- VNiP [Pnma]: r2SCAN cell volume per atom 11.7 Å³/atom
- La₀.₂₅Zr₀.₇₅Ge [Pnma, no. 62], random-alloy phase: r2SCAN cell volume per atom 20.8 Å³/atom
- Co₂FeGa₀.₂₅Si₀.₇₅ [Fm3̄m, no. 225], random-alloy phase: r2SCAN cell volume per atom 11.1 Å³/atom
- Ba₂Ta₁₁Nb₄O₃₂ [R3̄, no. 148], random-alloy phase: r2SCAN cell volume per atom 12.8 Å³/atom
- SrSi0.125Ge0.875O3 [C2/c], random alloy: r2SCAN cell volume per atom 15.8 Å³/atom
- wurtzite-derived Mg₂PN₃: r2SCAN cell volume per atom 10.8 Å³/atom; vs measured: volume 10.87 Å³/atom (diffraction)
- AgMg₂AlTe₄ [I4̄2m, no. 121]: r²SCAN+rVV10 cell volume per atom 31.8 Å³/atom
- CdZn₇Se₈ [F4̄3m, no. 216]: r2SCAN cell volume per atom 23.5 Å³/atom
- Y₃CoAlS₇ [P6₃, no. 173]: r2SCAN cell volume per atom 20.4 Å³/atom
- Ca₀.₂₅Sr₁.₇₅SiO₄ [P2₁/c, no. 14], random-alloy phase: r2SCAN cell volume per atom 13.8 Å³/atom
- SrGa₂Sb₂O₇ [R32, no. 155]: r2SCAN cell volume per atom 16.9 Å³/atom
- Ti₀.₇₆₇Sc₀.₂₃₃N [Fm3̄m, no. 225], random-alloy phase: r2SCAN (remark: Its Ti was calculated without spin, though such an ion may have a moment. In our three tests the state with spin was the lower, so these values may be a wrong state's) cell volume per atom 9.9 Å³/atom
- Ir₀.₇₅Pd₀.₂₅F₄ [Fdd2, no. 43], random-alloy phase: r2SCAN cell volume per atom 12.8 Å³/atom
- Zr₀.₇₅Ti₀.₂₅Si₂ [Cmcm, no. 63], random-alloy phase: r2SCAN cell volume per atom 16.2 Å³/atom
- Sc₃As₂S [P3̄m1, no. 164]: r2SCAN cell volume per atom 19.6 Å³/atom
- UNBr [P4/nmm]: r²SCAN+rVV10 cell volume per atom 19.9 Å³/atom; vs measured: volume 20.61 Å³/atom (diffraction)
- 6H-Ba₃InRu₂O₉: r2SCAN cell volume per atom 14.1 Å³/atom; vs measured: volume 14.11 Å³/atom (diffraction)
- Sc₃MgRu₂ [P4/mmm, no. 123]: r2SCAN cell volume per atom 18.9 Å³/atom
- Cs₂Ac₂ZrSe₆ [C2/m, no. 12]: r²SCAN+rVV10 cell volume per atom 37.6 Å³/atom
- Sr₃CaIrO₆ [R3̄c, no. 167]: r2SCAN cell volume per atom 14.3 Å³/atom
- orthorhombic SrCuO₂: r2SCAN cell volume per atom 14.2 Å³/atom
- Cr₀.₇₅Hf₀.₂₅N [Fm3̄m, no. 225], random-alloy phase: r2SCAN cell volume per atom 9.8 Å³/atom
- CaHg3Br8 [R-3m]: r²SCAN+rVV10 cell volume per atom 30.1 Å³/atom
- Mg₃WN₄ [Pmn2₁, no. 31]: r2SCAN cell volume per atom 12.8 Å³/atom
- cesium scandium molybdate [P3̄m1, no. 164]: r2SCAN cell volume per atom 19.9 Å³/atom
- Ba6Rh2P [C2/m]: r²SCAN+rVV10 cell volume per atom 36.1 Å³/atom
- Cu₂ZnSi₀.₇₅Ge₀.₂₅S₄ [Pmn2₁, no. 31], random-alloy phase: r2SCAN cell volume per atom 18.1 Å³/atom
- Ba2V0.5Fe0.5O4 [P21/c], random alloy: r²SCAN+U cell volume per atom 17.4 Å³/atom
- Ta₂V₀.₇₅Mg₀.₂₅O₆ [P4₂/mnm, no. 136], random-alloy phase: r²SCAN+U cell volume per atom 11.6 Å³/atom
- BaGdCo₂O₅ [P4/mmm, no. 123]: r²SCAN+U cell volume per atom 12.8 Å³/atom
- SrLaPd [Cmcm, no. 63]: r²SCAN+rVV10 cell volume per atom 34.5 Å³/atom
- Ni₂Ge₀.₇₅Fe₀.₂₅O₄ [Fd3̄m, no. 227], random-alloy phase: r²SCAN+U cell volume per atom 10.0 Å³/atom